r2SCAN+rVV10 predicts that CoRbO$_{2}$ (Cmce) has an atomic volume of 17 Å^3/atom.
r²SCAN gives K2RuO4 (C2/m) an atomic volume of 18 Å^3/atom.
When GaMg2Li (Fm-3m) is measured, the volume is 17.72 Å³/atom (diffraction). GGA-PBE gives GaMg$_{2}$Li (Fm-3m) an atomic volume of 19 Å^3/atom.
r2SCAN+rVV10 predicts that CuBa$_{3}$Ge$_{5}$ (P31m) has an atomic volume of 27 Å^3/atom.
r²SCAN gives InTlRb$_{2}$H$_{4}$ (C2/m) an atomic volume of 24 Å^3/atom.
r²SCAN predicts that MgLaAs$_{2}$ (P4/nmm) (NM calculation) has an atomic volume of 24 Å^3/atom.
r²SCAN predicts that AlMgNaO$_{3}$ (C2/m) has an atomic volume of 9 Å^3/atom.
r²SCAN predicts that MgH$_{5}$B (I-4) has an atomic volume of 11 Å^3/atom.
r²SCAN predicts that Bi$_{5}$Ba$_{3}$O$_{12}$ (P1) has an atomic volume of 17 Å^3/atom.
r2SCAN+rVV10 gives Hg$_{2}$Pt$_{2}$Cs (I4/mmm) an atomic volume of 25 Å^3/atom.
r²SCAN predicts that Cu$_{2}$Pt$_{5}$Mn$_{3}$ (P4/m) has an atomic volume of 14 Å^3/atom.
r²SCAN predicts that K4VP2I2 (P42/m) has an atomic volume of 43 Å^3/atom.
r2SCAN+rVV10 predicts that calcium chloride iodide (P3m1) has an atomic volume of 33 Å^3/atom.
r²SCAN predicts that OsV$_{6}$Si (Pm-3) has an atomic volume of 13 Å^3/atom.
Experiment gives Co2As2O7 (P-1) a volume of 11.81 Å³/atom (295 K, diffraction). r2SCAN+U gives Co$_{2}$As$_{2}$O$_{7}$ (P1) an atomic volume of 13 Å^3/atom.
r2SCAN+rVV10 gives PbAuCs$_{3}$Ge$_{3}$ (P2$_{1}$/m) an atomic volume of 37 Å^3/atom.
When ReSi (P213) is measured, the volume is 13.61 Å³/atom (diffraction). r²SCAN predicts that rhenium monosilicide (P2$_{1}$3) has an atomic volume of 14 Å^3/atom.
r²SCAN predicts that lead indium tantalate (P2$_{1}$/c) has an atomic volume of 14 Å^3/atom.
Measurements on FeCaSi2O6 (C2/c) find a volume of 11.27 Å³/atom (297 K, diffraction). r²SCAN gives hedenbergite (FeCaSi$_{2}$O$_{6}$) an atomic volume of 11 Å^3/atom.
r2SCAN+rVV10 predicts that potassium diiodoargentate (Pna2$_{1}$) has an atomic volume of 37 Å^3/atom.
Experimentally, Au3Mg (Cmcm) has a volume of 16.92 Å³/atom (diffraction). r²SCAN gives Au$_{3}$Mg (Pm-3m) an atomic volume of 17 Å^3/atom.
r2SCAN+rVV10 predicts that NiLaSb$_{2}$ (P4/nmm) has an atomic volume of 24 Å^3/atom.
r²SCAN gives Ni$_{2}$Y$_{2}$CaSi$_{4}$ (I4$_{1}$/amd) an atomic volume of 19 Å^3/atom.
In the lab, BaLa2PtO5 (P4/mbm) shows a volume of 15.73 Å³/atom (diffraction). GGA-PBE predicts that BaLa2PtO5 (P4/mbm) has an atomic volume of 16 Å^3/atom.
r²SCAN gives CoSr$_{4}$O$_{5}$ (P2$_{1}$/m) an atomic volume of 16 Å^3/atom.
r²SCAN predicts that V$_{2}$LiB$_{6}$ (P6/mmm) has an atomic volume of 8 Å^3/atom.
r2SCAN+U gives FeZnO$_{3}$ (R3) an atomic volume of 10 Å^3/atom.
r2SCAN+D4 predicts that Mo3PoTe5 (P31m) has an atomic volume of 27 Å^3/atom.
GGA-PBE predicts that TiMn2Si6 (C222) has an atomic volume of 12 Å^3/atom.
r2SCAN+D4 predicts that SOF2 (P21) has an atomic volume of 16 Å^3/atom.
GGA-PBE gives strontium hexafluorosilicate (P4/mnc) an atomic volume of 17 Å^3/atom.
r²SCAN predicts that Pb$_{2}$TlSbTe$_{4}$ (Cmmm) has an atomic volume of 35 Å^3/atom.